First-principles data

Task: estimate the SevenNet-0 (machine-learned potential) result for InB2Al2P5 [C222_1].
Answer: volume 17.5 Å³/atom

Task: estimate the DFT-HSE06 result for YCuSnS3 [P21/m].
Answer: volume 22.1 Å³/atom

Task: estimate the DFT-PBEsol result for FePtNiCu [I-4m2].
Answer: volume 12.2 Å³/atom

Task: estimate the PET-OMAD-S (machine-learned potential) result for ScGe3O6H3 [R3m] (at 6 GPa).
Answer: volume 11.5 Å³/atom

Q: What does DFT-r2SCAN give for Ca2WSeO8 [P2/c] ([100] axis strained uniaxially by +0.75%)?
A: The volume is 12.8 Å³/atom.

When unstrained Ba3Ge4 (Cmmm) is measured, the volume is 31.12 Å³/atom (diffraction).
Task: estimate the DFT-PBEsol result for Ba3Ge4 [Cmmm] (-1.5% biaxial strain parallel to (001)).
Answer: volume 29.8 Å³/atom

Q: What does DFT (LDA) give for Mg4Sn3 [Immm]?
A: The volume is 22.9 Å³/atom.

Q: What does SOGGA give for Pb2In2O5 [Immm]?
A: The volume is 24.1 Å³/atom.

Task: estimate the DFT-PBEsol result for ordered Ba0.5Ca0.5CdBi2 [Imma].
Answer: volume 30.1 Å³/atom

Task: estimate the HSE06+D3 result for AlSCl [R3m].
Answer: volume 23.8 Å³/atom

Task: estimate the DFT-HSE06 result for BaPdAs [P-6m2].
Answer: volume 26.1 Å³/atom

Q: What does PET-OMat-S (machine-learned potential) give for ordered In0.5Al0.25Ga0.25S [C2] (at 4 GPa)?
A: The volume is 21.7 Å³/atom.

Task: estimate the DFT-r2SCAN result for Sc5PTe4 [Immm].
Answer: volume 24.1 Å³/atom

Q: What does DFT-r2SCAN give for Ca6Mg2N [Fm-3m]?
A: The volume is 30.6 Å³/atom.

Task: estimate the MACE-MPA-0 (machine-learned potential) result for SrCaSSe [R3m].
Answer: volume 27.2 Å³/atom

Q: What does revTPSS give for ordered Cd0.4Hg0.6Te [I-4m2]?
A: The volume is 35.5 Å³/atom.